## Rb (space group Im-3m)
r2SCAN+D3 results
volume: 92.1 Å³ per atom
measured: volume = 88.14 Å³/atom (77 K, diffraction)

## β-pyrochlore CsO<sub>6</sub>Os<sub>2</sub>
optB88-vdW results
magnetic moment: 0.00 μB per atom

## C49 Si<sub>2</sub>Zr
SCAN results
volume: 16.7 Å³ per atom
measured: volume = 16.79 Å³/atom (diffraction)

## MnSiO3 (space group P21/c)
MS2 results
spin moment of Mn: 4.14 μB